Within DFT (r2SCAN), Nb11Al4 (space group P2/m) is found to have a volume of 17 Å³ per atom. ZrNb2C2 (space group Immm) was studied in DFT (r2SCAN), where its volume equals 14 Å³ per atom. Within r2SCAN+rVV10, the barium erbium telluride BaEr2Te4 (space group Pnma) is found to have a volume of 35 Å³ per atom. Measurements on it find a volume of 34.43 Å³/atom (diffraction). KZn4As2P (space group R-3m) was studied in r2SCAN+rVV10, where its volume equals 21 Å³ per atom. Within r2SCAN+U, the vanadium oxide V5O12 (space group P21/c) is found to have a volume of 15 Å³ per atom. Within DFT (r2SCAN), the Zr-Ir-Al compound Zr2IrAl3 (space group P63/mmc) is found to have a volume of 17 Å³ per atom. Within hybrid DFT (HSE06), Cu2ZnGeTe4 (space group I-4) is found to have a volume of 28 Å³ per atom. cubic SrSnO3 (space group Pm-3m) was studied in DFT (r2SCAN), where its volume equals 13 Å³ per atom. When SrSnO3 (Pnma) is measured, the volume is 13.07 Å³/atom (diffraction).